According to MACE-MPA-0+D3(BJ) (machine-learned potential), moschelite (HgI) (I4/mmm) (+0.75% uniaxial strain along [100]) has an energy difference ΔE with respect to the unstrained lattice of 0.037 meV atom⁻¹ and a uniaxial tensile stress (negative in compression) of 0.044 GPa.
According to DFT (PBE), Ca<sub>2</sub>ZrSnO<sub>6</sub> (Amm2) (at the lattice parameters of Ca<sub>2</sub>TiSnO<sub>6</sub>) has a calculated lowest direct bandgap of 3.468 eV.
At the HSE06@PBE level, willemite-II silicon nitride (shear strain of +2.25% between the [001] and [110] directions) shows a calculated lowest direct bandgap of 5.504 eV. Measurements on unstrained Si3N4 (cubic spinel, Fd-3m) find a band gap of 4.8 eV (powder, soft X-ray absorption and emission spectroscopy).
According to PBE0, HfZrO4 (I-4m2) has a calculated lowest direct bandgap of 6.660 eV.
According to rev-vdW-DF2, PbO (lead(II) oxide) (Pmn2<sub>1</sub>) (+0.8% (010) biaxial strain) has an a of 3.557 angstrom, a b of 6.020 angstrom, a unit cell dimension c of 3.599 angstrom, a ρ of 9.619 g cm⁻³, a nearest-neighbor distance averaged over all atoms of 2.249 angstrom and a minimum first-shell coordination distance d<sub>min</sub> of Pb of 2.249 angstrom. Experiment gives unstrained PbO (phase not stated) a density of 9.3 g/cm³.
According to DFT (PBEsol), HfWO<sub>5</sub> (Cm) (-0.5% (100) biaxial strain) has an atomic volume of 14.0 A^3/atom.
At the revPBE level, LiAu2 (P-3m1) shows a mean density of states in a window of roughly ±0.2 eV centred on E<sub>F</sub> of 0.261 states/eV per atom and an avg. Fermi velocity v<sub>F</sub> of 11.75 10⁵ m/s.
At the PET-OMAD-S (machine-learned potential) level, Pb<sub>2</sub>ZrSnO<sub>6</sub> (Pmm2) (+1% (001) biaxial strain) shows an atomic volume of 14.2 A^3/atom.
According to HSE06 hybrid DFT, ordered Cd<sub>0.5</sub>Zn<sub>0.5</sub>O (P3m1) (-2.25% equibiaxial strain in (0001), other strain components zero) has a calculated E<sub>gap</sub> of 1.46 eV.
According to DFT (PBEsol), BaSrRu2O6 (Amm2) (+3% shear strain between [001] and [010]) has a nearest-neighbor distance averaged over all atoms of 2.103 angstrom, a minimum first-shell coordination distance d<sub>min</sub> of Ba of 2.640 angstrom and a distance from barium to the furthest atom in its first coordination sphere of 2.739 angstrom.
According to DFT (PBEsol), Ag<sub>4</sub>CuNiSn<sub>2</sub> (Pm) (-1.2% (001) biaxial strain) has a mean density of states in a window of roughly ±0.2 eV centred on E<sub>F</sub> of 0.397 states/eV per atom.
According to DFT (PBE), FeSi-type ruthenium monosilicide has a lowest zone-center optical phonon frequency (negative if imaginary) of 157.9 1/cm.
At the DFT-LDA level, ScGe2SbSe5 (P3m1) shows a reciprocal of the direction-averaged inverse hole effective mass of 0.367 m_e.
According to AM05, Ge2ZrTiO6 (I4mm) has a calculated E<sub>gap</sub> of 1.60 eV.
According to rSCAN, a freestanding sheet of MoSSe (under an in-plane biaxial strain of +3%) has a reciprocal of the direction-averaged inverse hole effective mass of 1.805 m_e, an energy difference ΔE with respect to the unstrained lattice of 25.26 meV atom⁻¹ and a mean normal membrane stress (tension positive) of 4.257 N/m.
According to r2SCAN meta-GGA, TaCu<sub>2</sub> (Fd-3m) has a calculated E<sub>gap</sub> of 0.00 eV.
According to DFT (PBEsol), anatase titanium dioxide (I4<sub>1</sub>/amd) has a calculated E<sub>gap</sub> of 2.09 eV. In experiments on TiO2 (I41/amd), the band gap is 3.2 eV (anatase).
At the PET-OMat-S (machine-learned potential) level, YBiSc8Ga2N12 (C2/m) shows a lowest zone-center optical phonon frequency (negative if imaginary) of -190.4 1/cm.
According to DFT (PBEsol), Sn<sub>2</sub>CGe (P3m1) has an atomic volume of 22.3 A^3/atom.
At the DFT (PBE) level, Ta<sub>3</sub>VSe<sub>10</sub> (Cm) (-1% (001) biaxial strain) shows a mean density of states in a window of roughly ±0.4 eV centred on E<sub>F</sub> of 0.557 states/eV per atom, an energy difference ΔE with respect to the unstrained lattice of 1.360 meV atom⁻¹ and a ⟨σ<sub>∥</sub>⟩ (tension positive) of -0.687 GPa.
At the rigid-ion Morse (force field) level, Ba<sub>3</sub>ZrSn<sub>2</sub>O<sub>9</sub> (P4/mmm) (remark: without LO-TO splitting) shows a highest optical phonon frequency at Γ of 863 1/cm.
According to r²SCAN+rVV10, ordered PtS<sub>0.5</sub>Se<sub>1.5</sub> (P-1) (remark: doubtful: it includes the strain energy of another functional's geometry) has a total-energy difference E − E(ordered P21/m) of 1.625 meV atom⁻¹.
According to r2SCAN meta-GGA, ordered PbS<sub>0.5</sub>Se<sub>0.5</sub> (P4/mmm) has an atomic volume of 27.9 A^3/atom.
At the DFT (PBE) level, ordered Hf<sub>0.25</sub>Zr<sub>0.75</sub>O<sub>2</sub> (P-4m2) (-2% strain applied along the [001] axis) shows an energy difference ΔE with respect to the unstrained lattice of 3.970 meV atom⁻¹ and a uniaxial tensile stress (negative in compression) of -5.528 GPa.